DFT results

Within PBEsol, NbRuCo₄ in No. 216 (ε_biax = +1.5% in the (111) plane) is found to have a volume of 12 Å³/atom.
Within r2SCAN+rVV10, As₂SbTe₃ in No. 164 is found to have a volume of 29 Å³/atom.
Al₅Ga₂P₆As in No. 160 was studied in r²SCAN, where its volume equals 21 Å³/atom.
TiNb₄N₅ in No. 12 (at 12 GPa) was studied in PET-OMat-S (machine-learned potential), where its volume equals 10 Å³/atom.
BeHg₆Te₇ in No. 146 was studied in HSE06, where its volume equals 33 Å³/atom.
BeZn₃S₃Se in No. 8 was studied in r²SCAN, where its volume equals 19 Å³/atom.
Within PET-OMat-S (machine-learned potential), MnCo₄Te₆ in No. 148 (ε_biax = -1% in the (0001) plane) (remark: not the ground state) is found to have a volume of 20 Å³/atom.
Within PBEsol, BaAgNiAl5 in C2/c is found to have a volume of 19 Å³/atom.
Ni₂Ge in No. 194 (ε_[11-20] = -0.8%, uniaxial) was studied in PET-OMAD-S (machine-learned potential), where its volume equals 11 Å³/atom.
Within MACE-MPA-0 (machine-learned potential), RhAgCuAl₅ in No. 156 is found to have a volume of 16 Å³/atom.
Within PBEsol, TaTi₃C₂Si₂ in No. 25 is found to have a volume of 14 Å³/atom.
AgI₃ in No. 166 (at 3 GPa) was studied in GFN1-xTB (tight binding), where its volume equals 35 Å³/atom.
Within MACE-MPA-0 (machine-learned potential), Pb₄ZnS₄Te in No. 87 is found to have a volume of 27 Å³/atom.
Within PET-MAD-S 1.6+D3(BJ) (machine-learned potential), NaCl-type KBr (ε_[111] = +1.5%, uniaxial) is found to have a volume of 35 Å³/atom. Experiment gives unstrained KBr (Fm-3m) a volume of 35.69 Å³/atom (diffraction).
Within HSE06, InGa₂Al₂P₅ in No. 119 is found to have a volume of 21 Å³/atom.
Within r²SCAN, Hg₄Zn₃Te₇ in No. 160 (R3m configuration, 43% heteroatomic pairs) is found to have a volume of 32 Å³/atom.
Within HISS, MoP₂ in No. 36 (at 9 GPa) is found to have a volume of 14 Å³/atom.
Within PET-MAD-S 1.6 (machine-learned potential), Co₂AgCuAl₆ in No. 156 (at 6 GPa) is found to have a volume of 14 Å³/atom.
EuAg in No. 62 was studied in HSE12s, where its volume equals 32 Å³/atom. As measured, it has a volume of 29.95 Å³/atom (diffraction).
Within MACE-MPA-0 (machine-learned potential), MnNi₆Zn in No. 187 (ε_[1-100] = -2.4%, uniaxial) is found to have a volume of 11 Å³/atom.
Within PBEsol, BaSrZrTiO₆ in No. 216 is found to have a volume of 13 Å³/atom.
MoReS₄ in No. 164 was studied in r2SCAN+D3(BJ), where its volume equals 18 Å³/atom.
C₄H₁₀N₄Se₂ in No. 14 was studied in rVV10, where its volume equals 10 Å³/atom.
Within PBEsol, Zn₂Cd₃Se₃Te₂ in No. 160 is found to have a volume of 28 Å³/atom.